PbHgTe2 in P3m1
functional: SevenNet-l3i5 (machine-learned potential)
remark: without LO-TO splitting
highest-frequency Γ mode without LO–TO splitting: 120 cm⁻¹

antiperovskite Mn3GaC in Pm-3m, no spin
functional: AM05
electronic DOS in a window of about ±0.4 eV centered on the Fermi energy: 1.527 states/eV per atom

monoclinic SnSSe in C2/m
functional: PBEsol0
remark: doubtful: the k-points may have missed a band edge, or a crossing of bands
theoretical band gap: 1.96 eV
observed: SnSSe (alloy, P-3m1): band gap 1.59 eV (nanostructure, diffuse reflectance)

hexagonal WC in P-6m2
functional: revPBE
density of states at the Fermi level: 0.140 states/eV per atom

hexagonal Mn6PtAl2 in P-62m, at 5 GPa
functional: PW91
remark: doubtful
theoretical band gap: 0.00 eV

antifluorite Mg2Ge, at 2 GPa
functional: hybrid DFT (HSE06)
theoretical band gap: 0.50 eV
observed: Mg2Ge (antifluorite, Fm-3m) at ambient pressure: band gap 0.54 eV (298 K, indirect)

WMoTe4 in P-6m2
functional: rVV10
average electron effective mass: 0.50 m_e

orthorhombic Pb2Zr2N3I3 in Pmm2
functional: DFT (PBE)
theoretical band gap: 0.00 eV

tetragonal Ag4GeSe2S2 in P-42_1m
functional: DFT (LDA)
E_f: -0.05 eV/atom

Fe2PtPd3Ni6 in Pmm2
functional: SCAN
electronic DOS in a window of about ±0.4 eV centered on the Fermi energy: 0.799 states/eV per atom
spin polarization near the Fermi level: -62.52 %
largest single-site spin moment (m_max): 3.323 μB

TaWSSe3 in P3m1, -1.5% uniaxial strain along [11-20]
functional: PBE+D3(BJ)
theoretical band gap: 0.00 eV

trigonal Al2PAs in P3m1, -0.8% uniaxial strain along [0001]
functional: DFT (PBEsol)
remark: without LO-TO splitting
highest-frequency Γ mode without LO–TO splitting: 417 cm⁻¹

monoclinic Mo4Se3Te5 in Pm, -1% biaxial strain in the (001) plane
functional: DFT (PBE)
theoretical band gap: 0.00 eV

γ-Li3AsO4, -0.75% biaxial strain in the (001) plane
functional: DFT (PBE)
a-axis lattice constant: 10.81 angstrom
b-axis lattice constant: 6.295 angstrom
lattice constant c: 5.176 angstrom
theoretical density: 3.012 g/cm3
mean nearest-neighbour distance: 1.808 angstrom
shortest center-to-vertex distance in the As coordination polyhedron: 1.717 angstrom
observed: Li3AsO4 (Pnma): a = 10.76 Å (X-ray powder diffraction, on the paper's own axes); unstrained Li3AsO4 (orthorhombic, Pnma): density 3.07 g/cm³

cubic Li2ScInI6 in Fm-3m
functional: PET-OMat-S (machine-learned potential)
E_f: -0.89 eV/atom

GeSSe in P21/m
functional: DFT (LDA)
remark: doubtful
electronic DOS in a window of about ±0.2 eV centered on the Fermi energy: 0.159 states/eV per atom

orthorhombic MnS2 in Pnma
functional: DFT (PBEsol)
a-axis lattice constant: 11.44 angstrom
b-axis lattice constant: 3.256 angstrom
lattice constant c: 5.021 angstrom
theoretical density: 4.226 g/cm3
mean nearest-neighbour distance: 2.245 angstrom
observed: MnS2 (hauerite, Pa-3): density 3.46 g/cm³ (from specific gravity)

Hf2ZrS6 in P-3m1
functional: GW (G₀W₀@PBE)
theoretical smallest valence-to-conduction band gap at the same k-point: 2.563 eV

Mg2SnSiN4 in I-4, +3% biaxial strain in the (001) plane
functional: DFT (PBEsol)
V/N: 12.4 Å³ per atom

rhombohedral Sc2InAlO6 in R3
functional: r2SCAN+D3(BJ)-ATM
theoretical smallest valence-to-conduction band gap at the same k-point: 4.587 eV

AlScN2 in C2/m
functional: PET-MAD-S 1.6+D3(BJ) (machine-learned potential)
E_f: -1.83 eV/atom

312 MAX phase Ti3C2Ge
functional: r2SCAN+D3(BJ)
theoretical band gap: 0.00 eV
observed: band gap 0 eV (MAX phase, a metal, no gap)

hexagonal ScCd2 in P6/mmm, at 3 GPa
functional: vdW-DF-cx
V/N: 20.2 Å³ per atom

tetragonal Co2GeSi in P4/mmm, at 8 GPa
functional: DFT (PBEsol)
theoretical band gap: 0.00 eV